Calculated properties

Formula, Space group, System, experiment, Theory, Calculated smallest direct gap [eV]
L21 NbFe₂Al, -, -2% isotropic strain within the (110) plane, -, r2SCAN, 0.330
Rb4Li2BiSb, Amm2, -, -, evGW0@PBEsol, 1.386
In₅Ga₂P₃As₄, R3m, -, -, r²SCAN50, 2.782
NaCuAl₂Se₄, I4̄, -, -, HSE06, 2.680
LaPO₄, I4₁/a, cell parameters taken from LaAsO₄, unstrained LaPO4 (P21/c): optical gap 8.0 eV (host exciton creation energy near 10 K), rMS-RPBEl, 4.029
KMgCuS2, P2/c, -, -, HSE06, 3.711
Ga7P5As2, R3m, on the lattice of Al7P5As2, -, DD-r²SCANH, 1.984
ordered Mg₀.₇₅Zn₀.₂₅O, C2/m, -1.5% isotropic strain within the (100) plane, -, HSEsol, 5.679
MgLi₂SiSe₄, I4̄2m, -, -, HISS+SOC, 3.892
SrMgSe₂, R3̄m, "+1.5% (0001) biaxial strain, out-of-plane dimension fixed", -, r2SCAN, 2.813
Cs2SrF4, I4/mmm, at 2 GPa, -, PBEsol, 5.965
YIn₂Ga₂N₅, Imm2, cell parameters taken from ScIn₂Ga₂N₅, -, r2SCAN, 1.184
YInO3, Pnma, at 1.5 GPa, -, HISS+SOC, 5.414
LiScSTe, P3m1, -, -, HSE06, 2.268
MgAuGaSe3, Cm, on the lattice of MgAgGaSe3, -, HSE06, 0.691
Y₂HfO₅, Cmcm, cell parameters taken from La₂HfO₅, -, HSEsol+SOC, 5.235